NiW4Hf9 (space group P63/mmc, no. 194)
functional: PBE
volume: 20 Å³/atom

Mo2Se3Te (space group P3m1)
functional: PBE+D3(BJ)
lattice constant a: 3.331 Å
lattice constant c: 12.96 Å
density: 7.416 g/cm³
mean distance to the nearest neighbour: 2.562 Å
shortest distance from Mo to its first shell of neighbours: 2.528 Å
longest distance from Mo to its first shell of neighbours: 2.703 Å

Ga3Al5Te4Se4, free-standing 2D crystal, strained +1.6% along both in-plane axes
functional: PBE+D3
calculated smallest direct gap: 1.403 eV

Sc3InN4 (space group C2/m), -0.5% biaxial strain in the (001) plane
functional: PBE
hole mass (harmonic mean over directions): 0.597 m_e
energy relative to the unstrained cell: 0.790 meV/atom
mean in-plane stress, positive in tension: -1.950 GPa

FeBaO3 (space group Pm-3m, no. 221), in the ferromagnetic phase
functional: PBEsol
density of states within about 0.4 eV of the Fermi level: 0.243 states/eV per atom
spin polarisation near the Fermi level: -20.72 %
largest spin moment on one atom: 2.696 μB

Cd2SSe (space group R3m, no. 160)
functional: PBE
volume: 28 Å³/atom

hexagonal-diamond Ge (space group P63/mmc, no. 194), uniaxial [11-20] strain of +3%
functional: Tersoff (force field)
remark: without LO-TO splitting
top optical phonon: 327 cm-1
lab value: unstrained Ge (4-layer polytype, P63/mmc): highest zone-centre phonon = 299 cm⁻¹ (powder, Raman)

Pb2SSe (space group P21/m, no. 11), uniaxial [001] strain of +2.4%
functional: PBE
lattice constant a: 10.54 Å
lattice constant b: 4.289 Å
lattice constant c: 10.84 Å
density: 7.579 g/cm³
mean distance to the nearest neighbour: 3.034 Å
shortest distance from Pb to its first shell of neighbours: 2.999 Å